MACE-MPA-0 (machine-learned potential) predicts that Mg2Zn3O5 (I-4m2) has an energy of formation of -2.04 eV/atom.
PET-OMat-S (machine-learned potential) gives PbSiGe2 (P3m1) a volume of 27.3 Å³/atom.
PBE predicts that a two-dimensional structure of Ta4SeS (remark: doubtful) has a work function of 3.68 eV.
r2SCAN gives Pd2Ni2GeSi3 (Pm) a density of states within about 0.2 eV of the Fermi level of 0.317 states/eV per atom.
PBEsol predicts that Au2Ag3Pd3 (P4mm) has an energy of formation of -0.08 eV/atom.
PBE+D3 predicts that InGa5Se4S2 (Cm) has a mean electron mass of 0.13 m_e.
PBE+D3(BJ) predicts that TaMo2ReS8 (Pmm2) has a lattice constant a of 3.164 Å, a lattice constant b of 12.11 Å, a lattice constant c of 5.479 Å, a density of 6.454 g/cm³, a mean distance to the nearest neighbour of 2.400 Å and a shortest distance from S to its first shell of neighbours of 2.391 Å.
r2SCAN predicts that Mg3Zn2O5 (R-3m) has a hole mass (harmonic mean over directions) of 1.230 m_e.
PBE+D3(BJ) gives ZnSiN2 (P-6m2) a volume of 11.5 Å³/atom.
LDA predicts that Sn6C5Ge (R3) (remark: doubtful: it includes the strain energy of another functional's geometry) has an energy of formation of 0.79 eV/atom.
PBE gives L21 Ni2FeSi a volume of 11.3 Å³/atom.
PBEsol gives Zn2SSe (P3m1) (+3% biaxial strain in the (0001) plane) a static permittivity of 10.4.
r2SCAN gives Pb3GeS4 (P4/mmm) a density of 6.786 g/cm³, a mean distance to the nearest neighbour of 2.829 Å, a lattice constant a of 4.142 Å, a lattice constant c of 11.73 Å and a mean distance from the S site to its 6 nearest neighbours of 2.931 Å.
rev-vdW-DF2 gives In4C2Ge (R3m) a density of states within about 0.2 eV of the Fermi level of 0.318 states/eV per atom.
PBEsol predicts that α-Mg3Bi2 (remark: doubtful) has a shear modulus (Hill average) of 15.93 GPa, a Young's modulus (Hill average) of 42.23 GPa, an elastic constant C11 of 64.25 GPa, an elastic constant C12 of 35.51 GPa, an elastic constant C13 of 22.51 GPa and an elastic constant C33 of 73.03 GPa. Experimentally, it has a shear modulus of 13.4 GPa (resonant ultrasound spectroscopy) and a Young's modulus of 36 GPa (by resonant ultrasound spectroscopy).
r2SCANh gives BaSrTi2O6 (Imm2) a calculated smallest direct gap of 3.245 eV. Experiment gives BaSrTi2O6 (alloy, Pm-3m) a smallest direct gap of 3.96 eV (film, optical transmittance).
PBE predicts that a two-dimensional structure of WS2 (+2% biaxial strain in its plane) has an electron affinity of 4.22 eV.
GFN1-xTB (tight binding) predicts that SiC (Imm2) has a lowest optical phonon at the zone centre (negative if imaginary) of 294.1 cm⁻¹.
PET-OMat-S+D3(BJ) (machine-learned potential) gives AlB2N2P (Cm) a lowest optical phonon at the zone centre (negative if imaginary) of 62.80 cm⁻¹.
PET-OMat-S (machine-learned potential) predicts that a two-dimensional structure of W2SSe3 (+1% biaxial strain in its plane) has an energy relative to the unstrained cell of 2.423 meV/atom and a mean in-plane stress, positive in tension of 1.179 N/m.
PBEsol gives In3O4Br (P4/mmm) (at 4 GPa) a volume of 14.9 Å³/atom.
rSCAN predicts that Hf3N2O3 (Cmcm) (at 6 GPa) has a calculated smallest direct gap of 3.940 eV.
SevenNet-l3i5 (machine-learned potential) predicts that PtNi3Si4 (Pm) (+1.5% biaxial strain in the (001) plane) has an energy relative to the unstrained cell of 3.280 meV/atom and a mean in-plane stress, positive in tension of 2.649 GPa.
PBEsol gives MnFe2Ni3 (Pmmm) (-2.4% biaxial strain in the (100) plane) (remark: doubtful) an energy relative to the unstrained cell of 16.20 meV/atom.
PBEsol gives Mn6InGaN2 (P4/mmm) (-1.5% biaxial strain in the (001) plane) a density of states within about 0.2 eV of the Fermi level of 0.765 states/eV per atom, a spin polarisation near the Fermi level of -33.73 %, a largest spin moment on one atom of 2.207 μB, an energy relative to the unstrained cell of 7.808 meV/atom and a mean in-plane stress, positive in tension of -8.150 GPa.
PBE gives Ba2O3 (I41md) (remark: without LO-TO splitting) a top optical phonon of 861 cm-1.
MACE-MPA-0+D3(BJ) (machine-learned potential) predicts that CdInAlO4 (R3m) has a shear modulus (Hill average) of 38.96 GPa, a Young's modulus (Hill average) of 107.6 GPa, an elastic constant C11 of 204.9 GPa, an elastic constant C12 of 110.8 GPa, an elastic constant C13 of 113.3 GPa and an elastic constant C33 of 289.4 GPa.
LDA predicts that Pb3SnS4 (P4/mmm) (+0.8% biaxial strain in the (110) plane) has a volume of 24.4 Å³/atom.
PET-OMat-S+D3(BJ) (machine-learned potential) predicts that delafossite CuInO2 has a lowest optical phonon at the zone centre (negative if imaginary) of 124.2 cm⁻¹.
PBEsol gives a sheet of HfSnSe4 (+1% biaxial strain in its plane) a mean distance to the nearest neighbour of 2.683 Å, a height between the outermost atoms of 3.149 Å, a shortest distance from Hf to its first shell of neighbours of 2.669 Å and a longest distance from Hf to its first shell of neighbours of 2.693 Å.
GFN1-xTB (tight binding) gives GeSiC2 (R3m) (at 1 GPa) (remark: doubtful: it relaxed to a cell whose proportions differ from the given one's by over 8%) a volume of 17.2 Å³/atom.
PBE gives Nb4AlN5 (C2/m) a mean distance from the Al site to its 6 nearest neighbours of 2.052 Å.